In the lab, LiZnP (F-43m) shows a highest zone-centre phonon of 363 cm⁻¹ (Raman scattering). At the PET-OMat-S (machine-learned potential) level, lithium zinc phosphide (P4/nmm) (remark: without LO-TO splitting) shows an ω<sub>max</sub>(Γ) of 368 cm^-1.

According to HSE06, Mg2 Se1 Te1 (R-3m) (under 1 GPa) has a calculated band gap of 1.2 eV.

Experiment gives Bi2Se3 (tetradymite type, R-3m) a formation enthalpy of -140 kJ/mol (273 K). At the PET-OMAD-S (machine-learned potential) level, Bi2Se3 (P21/m) shows a formation enthalpy of -0.4 eV/atom.

According to LDA, Ge3 Sn1 (P3m1) (-3% uniaxial strain parallel to [11-20]) has an electronic DOS in a window of about ±0.2 eV centered on the Fermi energy of 0.106 states/eV per atom, a strain energy E<sub>s</sub> of 7.202 meV/atom and a tension-positive uniaxial stress of -3.040 GPa.

At the HSE06 level, HfZr5Al3N3 (Cm) shows a formation enthalpy of -1.2 eV/atom.

Experimentally, BeTe (F-43m) has a band gap of 2.8 eV. At the MVS level, beryllium telluride (P4<sub>2</sub>/mnm) shows a calculated band gap of 2.7 eV.

According to PBEsol+U, Eu4 Se1 Te3 (R-3m) has a magnetic moment of 3.5 Bohr magnetons per atom.

In the lab, AgInSe2 (I-42d) shows a band gap of 1.24 eV (chalcopyrite). At the HSE03 level, chalcopyrite silver indium selenide (I-42d) shows a calculated band gap of 0.8 eV.

At the HSE06 level, PbSnSSe (R3m) shows a calculated band gap of 0.3 eV.

At the HSE06 level, Br2 Cl1 Cs4 F4 I1 (Amm2) shows a maximum phonon frequency at Γ (simulation cell) of 374.6 cm^-1 and an energy relative to the composition-weighted average of Cs<sub>2</sub>BrClF<sub>2</sub> and Cs<sub>2</sub>BrIF<sub>2</sub> in their I4mm forms of 5.491 meV/atom.

At the r²SCAN+SOC level, InGaY4Sb6 (Cm) shows an electronic DOS in a window of about ±0.4 eV centered on the Fermi energy of 0.178 states/eV per atom.

According to MACE-MPA-0 (machine-learned potential), LiIBr2 (P63/mmc) (+1% uniaxial strain along [1-100]) has a strain energy E<sub>s</sub> of 0.168 meV/atom and a tension-positive uniaxial stress of 0.172 GPa.

At the r2SCAN level, Ag2 Bi2 K1 Na2 Rb1 (Pm) shows a mass density of 5.041 g/cm^3, a ⟨d<sub>NN</sub>⟩ of 3.152 Å, a lattice constant a of 6.482 Å, a b-axis length of 6.183 Å, a c-axis length of 6.771 Å and an angle β between the conventional lattice vectors a and c of 102.5 degrees.

At the r2SCAN level, Mg2Hg4TeSSe4 (C2/m) shows an average nearest-neighbor distance at the 6-coordinate Hg site of 2.889 Å.

At the PBEsol level, Ga3AlAs2Sb2 (P3m1) (-1% biaxial strain in the (11-20) plane) shows a relative change in the (11-20) interplanar spacing of 0.751 %.

At the LDA level, Al1 B2 P3 (P3m1) (under 5 GPa) shows an electronic DOS in a window of about ±0.4 eV centered on the Fermi energy of 0.145 states/eV per atom.